First-principles data

palladium sulfide [P63/mmc], biaxial ε∥ = +2%, (0001) plane by r²SCAN (remark: doubtful) -> ⟨vF⟩ 3.605 10⁵ m/s
magnesium gold indium sulfide Mg2AuInS4 [I-42m] by r²SCAN (remark: doubtful) -> hole conductivity effective mass (directional harmonic mean) 0.578 m_e
niobium selenide Nb2Se [P4/nmm] by GFN1-xTB (tight binding) (remark: doubtful: it relaxed to a cell whose proportions differ from the given one's by over 8%) -> mean density of states in a window of roughly ±0.2 eV centred on EF 1.266 states/eV per atom, VRH shear modulus G 42.80 GPa, E_Hill 108.3 GPa, single-crystal elastic constant C11 127.0 GPa, single-crystal elastic constant C12 53.52 GPa, single-crystal elastic constant C13 52.18 GPa
Ca5P8 [C2/m], +2% biaxial strain in the (001) plane, other dimensions held by HSE -> CBM effective mass 0.49 m_e
TiIr2Al5 [I4/mmm] by vdW-DF-cx -> enthalpy of formation -0.6 eV/atom
lanthanum aluminum oxide La2AlO2 [I4/mmm] by LDA -> volume per atom 22 Å3/atom
Cu3Ga [Fm-3m] by PBEsol+SOC -> enthalpy of formation -0.1 eV/atom
C22H18Cl2N2Pd [P-1] by HSE06+D3(BJ) -> calculated Eg^dir 3.929 eV
copper molybdenum telluride Cu2MoTe4 [I-42m] by PBEsol+DMFT -> largest local d moment surviving at long times in the paramagnet 0.000 μB, largest instantaneous d-shell moment m_inst 1.794 μB
PbGe3Si14C2 [Pm], biaxial ε∥ = -2%, (100) plane by r²SCAN -> cell length a 6.672 Å, b-axis lattice constant 3.720 Å, unit-cell edge length c 15.40 Å, theoretical density 3.695 g/cc, average nearest-neighbor distance 2.221 Å, minimum first-shell coordination distance d_min of Ge 2.218 Å
PbSnO3 [R-3] by GGA-PBEsol -> volume per atom 17 Å3/atom [experiment: PbSnO3 (Fd-3m): volume = 15.39 Å³/atom (diffraction)]
C8H4Br2O2 [C2/c] by DD-r²SCANH+SOC -> calculated Eg^dir 6.285 eV